Computed values

tetragonal PdSn$_{4}$ (P4/nbm, no. 125) | PBEsol | formation energy: -0.29 eV/atom; vs observed: PdSn4 (Ccce): formation enthalpy = -135 kJ/mol, or -0.2798 eV/atom